Calculated properties

Ta5Ru in C2/m, (100) surface, 9.7 Å film | DFT-r2SCAN | average DOS within approximately ±0.2 eV of the Fermi level 0.900 states/eV per atom
Ag5 Ca1 Mg1 in I-4m2 | PET-OMAD-S (machine-learned potential) | incompressibility 73 GPa
Ba2 S3 Y1, (10-10) thin film, ~14 Å thick, indexed on the ordered crystal's axes, outermost Ba replaced by Ca | HSE12s+SOC | vacuum work function 3.37 eV
Ti2N in P-31m, (10-11) surface, 12.9 Å film | r2SCAN+D3(BJ) | vacuum work function 2.97 eV
Co1 Ir1 Mo2 in P4/mmm, manganese-on-cobalt substitution (Mn_Co), substituted fraction x = 1/8 | DFT-PBEsol | energy of substitution 0.26 eV
Mo5 Se8 Te2, neutral tellurium-on-selenium antisite (Te_Se) (site 4 of 8) in a sheet, simulation box of 30 atoms | DFT-r2SCAN (remark: doubtful) | EA 3.86 eV
Pd4Cu3Sn2 in C2/m, (001) surface, 15.9 Å film | r2SCAN+SOC | vacuum work function 4.41 eV
Mo3 W1 in Pm-3n, neutral interstitial hydrogen (H_i), simulation box of 32 atoms | DFT-HSE06 | average DOS within approximately ±0.4 eV of the Fermi level 0.416 states/eV per atom
Bi1 Cs2 Li1 in Cmcm, neutral vacant bismuth site (Va_Bi), supercell size: 32 atoms, reference: pure elements | DFT-HSE06 (remark: doubtful: it includes the strain energy of another functional's geometry) | defect formation energy 2.99 eV
AlIn2Se3 in P1, sheet, 2 layers | MACE-MPA-0+D3(BJ) (machine-learned potential) | cleaving energy 0.25 J/m^2
Al1 Ca2 Rh3 Si4 in P-4m2 | DFT-PBEsol | average DOS within approximately ±0.4 eV of the Fermi level 0.503 states/eV per atom
Mo3 Nb3 Si2 in R32 | r2SCAN+D3(BJ) | volume 15.3 Å^3/atom
Br6 Pb1 Rb4 in R-3c, gallium-on-lead substitution (Ga_Pb), substituted fraction x = 1/4 | PBE0 | calculated widest DOS gap near the Fermi level EF 2.236 eV | calculated E_LUMO − E_HOMO 1.749 eV | M_tot per cell 1 μB | highest spin moment of any atom 0.388 μB
ZrTi2WN2 in Amm2, (010) surface, 13.8 Å film | DFT-PBEsol | average DOS within approximately ±0.2 eV of the Fermi level 0.739 states/eV per atom
Pd1 S4 Zr2 in I41/amd, neutral vacant sulfur site (Va_S), supercell size: 28 atoms, reference: pure elements | MS0 (remark: doubtful: it includes the strain energy of another functional's geometry) | defect formation energy 3.71 eV
C3 Hf1 Ti2 in I4/mmm, neutral vacant hafnium site (Va_Hf), simulation box of 30 atoms | DFT-r2SCAN | average DOS within approximately ±0.4 eV of the Fermi level 0.238 states/eV per atom
Mn2PAs in Pmn21, (100) surface, 9.7 Å film | DFT-HSE06 | magnetization M 1.48 μ_B/atom
Ti2AlC MAX phase in P63/mmc, Mo substituting for Al, 1 in 8 | DFT-r2SCAN | average DOS within approximately ±0.4 eV of the Fermi level 0.514 states/eV per atom
Fe5Si in Cmmm, (010) surface, 11.8 Å film | HSEsol | magnetization M 2.23 μ_B/atom
As1 Ga3 In1 N3 in Cm, carbon-on-nitrogen substitution (C_N) (next to 3 Ga and 1 In), substituted fraction x = 1/12 | PET-OMat-S (machine-learned potential) | energy of substitution 1.87 eV
Ta3AlB8 in P6/mmm | r2SCAN+D3(BJ)-ATM | average DOS within approximately ±0.4 eV of the Fermi level 0.232 states/eV per atom
Cu2 Ga1 Mn1 in Fm-3m, (110) surface plane, thickness t = 8.3 Å | DFT-PBEsol | magnetization M 0.96 μ_B/atom
gamma-CsPbI3 in Pnma | DFT-HSE06 | a 10.81 Å | unit-cell edge length b 4.861 Å | unit cell dimension c 18.09 Å | density ρ 5.039 g/cm³ | average nearest-neighbour interatomic distance 3.340 Å | separation of the closest pair of atoms 3.094 Å [observed: a = 10.455, b = 4.801, c = 17.773 Å (powder X-ray diffraction, on the paper's own axes)]
Ag3 Au2 La4 in P-3m1 | DFT-PBEsol | average DOS within approximately ±0.4 eV of the Fermi level 0.772 states/eV per atom
alpha-diplatinum silicide, tin-on-platinum substitution (Sn_Pt), substituted fraction x = 1/16 | DFT-PBEsol | average DOS within approximately ±0.4 eV of the Fermi level 0.368 states/eV per atom
CaScAu4 in P4/mmm, (110) surface, 10.1 Å film | WC | vacuum work function 3.55 eV
As1 Ga4 In3 Sb6 in P1, neutral vacant indium site (Va_In) (site 2 of 3), simulation box of 28 atoms | DFT-HSE06 | calculated E_LUMO − E_HOMO 0.000 eV
Sn2 Te5 in C2/m, (100) surface plane, thickness t = 5.8 Å | DFT-PBEsol | EA 3.67 eV
As2 S1 Se3 Sr1 in P1 | DFT-r2SCAN | effective mass of electrons 0.31 m_0
Sb5 Se8 in F-43m, (001) surface plane, thickness t = 17.5 Å | HSEsol | calculated band gap 0.00 eV
Li1 O6 Sc1 Ti2 in R3 | DFT-HSE06 | calculated widest DOS gap near the Fermi level EF 4.996 eV | calculated E_LUMO − E_HOMO 4.996 eV
Mg2SnSiAs4 in I-4, (100) surface, 12.0 Å film | DFT (LDA) | EA 3.98 eV